Within SCAN, MnS (I-4m2) is found to have a volume of 21 Å^3/atom. When MnS (F-43m) is measured, the volume is 21.95 Å³/atom (diffraction). Mg₅PrLu₂ (I4/mmm) was studied in mBEEF (remark: doubtful), where its mean density of states in a window of roughly ±0.2 eV centred on EF equals 0.886 states/eV per atom and its electron spin polarization in an energy window around EF equals 20.65 %. In₄Pd₆SnPb (C2/m) (-0.5% biaxial strain in the (100) plane) was studied in hybrid DFT (HSE06), where its mean density of states in a window of roughly ±0.4 eV centred on EF equals 0.244 states/eV per atom. Within GW (G0W0@r2SCAN), K₂SnCl₄I₂ (I4/mmm) (on the lattice of Rb2SnCl4I2) is found to have a calculated lowest direct bandgap of 3.722 eV and a median ħω of optical transitions of 10.34 eV. Sn₃S₂Se₂Te₂ (P3m1) was studied in vdW-DF, where its mean density of states in a window of roughly ±0.2 eV centred on EF equals 0.243 states/eV per atom. Within DFT (PBEsol), Nb₃Si₂ (P4/mbm) (-0.8% biaxial strain in the (100) plane) is found to have a mean density of states in a window of roughly ±0.2 eV centred on EF of 0.696 states/eV per atom, a strain energy of 2.438 meV/atom and a mean in-plane stress σ∥ (positive = tensile) of -2.908 GPa. Within LC-ωPBE, ScF₃ (P6₃/mmc) is found to have a calculated lowest direct bandgap of 13.43 eV. Ca₂NCl (R3̄m) was studied in HSE06@PBE, where its calculated energy gap equals 3.7 eV. Cr₂Co (Fd3̄m) (on the lattice of Cr2Ru) was studied in WC, where its mean density of states in a window of roughly ±0.2 eV centred on EF equals 1.107 states/eV per atom, its electron spin polarization in an energy window around EF equals -0.14 % and its largest atomic spin magnetic moment equals 0.744 Bohr magnetons. Within DFT (r2SCAN), Co3Pd2Ge3 (P3m1) is found to have a net magnetization of 0.5 Bohr magnetons per atom. Within DFT (PBEsol), AuBr3 (R-3m) is found to have a volume of 29 Å^3/atom. Measurements on AuBr3 (P21/c) find a volume of 30.66 Å³/atom (diffraction). Zr₃TaAu₈ (Immm) was studied in SevenNet-0 (machine-learned potential), where its compression modulus equals 160 GPa. Within HISS, Ca2YS3 (P-3m1) is found to have a mean density of states in a window of roughly ±0.2 eV centred on EF of 0.199 states/eV per atom, a Voigt–Reuss–Hill shear modulus of 51.23 GPa, a VRH Young's modulus of 125.0 GPa, a C11 of 139.8 GPa, a C12 of 36.29 GPa and a C13 of 46.76 GPa. Within r2SCAN+SOC, VCoGe2 (P4/nmm) is found to have a mean density of states in a window of roughly ±0.2 eV centred on EF of 0.696 states/eV per atom. Within DFT (PBEsol), ordered In₀.₂Ga₀.₄Al₀.₄P (I4̄m2) (-4.5% biaxial strain in the (001) plane) is found to have a volume of 20 Å^3/atom. C6H2Ga2Cl2O4 (P-1) (+1.6% uniaxial strain along [100]) was studied in HSE06+D3, where its a-axis lattice constant equals 4.833 Å, its b equals 6.120 Å, its lattice parameter c equals 7.623 Å, its volumetric mass density equals 2.705 g/cm³, its avg. NN distance rNN equals 1.437 Å and its shortest Cl nearest-neighbour distance equals 2.123 Å. Within rVV10, 2H-NbS₂ (P6₃/mmc) (started as trigonal prismatic (2H)) is found to have a C33 of 52.21 GPa, a C44 of 4.54 GPa, a relative total energy (P63/mmc phase taken as zero) of 0.39 meV/atom and a Poisson's ratio (Hill) of 0.325. AgZnGaSe₃ (Cm) (+0.5% uniaxial strain along [010]) was studied in DFT (r2SCAN), where its volume equals 24 Å^3/atom. Within PET-OMAD-S (machine-learned potential), NaLiZnTe2 (P3m1) (+3% biaxial strain in the (0001) plane) is found to have a volume of 26 Å^3/atom. Sc₂Pd₄ZnIn (R3̄m) was studied in PET-OMAD-S (machine-learned potential), where its compression modulus equals 128 GPa. Ag3In4 (R-3m) was studied in PET-OMAD-S (machine-learned potential), where its Voigt–Reuss–Hill shear modulus equals 9.10 GPa, its VRH Young's modulus equals 26.00 GPa, its C11 equals 68.43 GPa, its C12 equals 51.96 GPa, its C13 equals 57.48 GPa and its C33 equals 91.02 GPa. Ti₂NbN₃ (Immm) (-3% biaxial strain in the (010) plane, other dimensions held) was studied in DFT (r2SCAN), where its avg. NN distance rNN equals 2.065 Å, its shortest N nearest-neighbour distance equals 2.044 Å and its longest N bond length in the first coordination shell equals 2.153 Å. MnAlSi (P4/nmm) was studied in PET-OMat-S (machine-learned potential), where its compression modulus equals 142 GPa. Within r2SCAN+rVV10, beta-Mn₂V₂O₇ (C2/m) (-2.4% biaxial strain in the (001) plane, other dimensions held) is found to have a net magnetization of 0.9 Bohr magnetons per atom. CoNiAl₂ (P4/mmm) was studied in SevenNet-0 (machine-learned potential), where its volume equals 12 Å^3/atom. NaUO3 (Pm-3m) was studied in SevenNet-l3i5 (machine-learned potential), where its aggregate compressional wave velocity VP equals 5.380 km/s, its S-wave velocity of the polycrystalline material equals 2.819 km/s and its θD from elastic constants equals 374.5 K. Within DFT (PBEsol), Li₂Ba₇Cd₂P₁₂O₄₀ (P1̄) is found to have a static εr of 9. NbW2Al (I41/amd) was studied in optB88-vdW (remark: doubtful: it includes the strain energy of another functional's geometry), where its enthalpy of formation equals 0.1 eV/atom. ordered Sr₀.₅Ca₀.₅Ti₂O₅ (P1) (-1% biaxial strain in the (100) plane) was studied in HSE12, where its calculated lowest direct bandgap equals 5.235 eV. Within hybrid DFT (HSE06), ThSi2-type YSi₂ (+1% biaxial strain in the (110) plane, other dimensions held) is found to have a calculated energy gap of 0.0 eV. In the lab, unstrained YSi2 (phase not stated) shows a band gap of 0 eV (metallic, no gap). Within hybrid DFT (HSE06), ordered Zr₀.₅Ti₁.₅Pt₂InSb (C2) (on the lattice of ZrTi3Ni4In2Sb2) (remark: doubtful) is found to have an effective mass of electrons of 1.13 mₑ. Within MACE-MPA-0+D3(BJ) (machine-learned potential), ScSeCl (Pmmn) is found to have a volume of 24 Å^3/atom.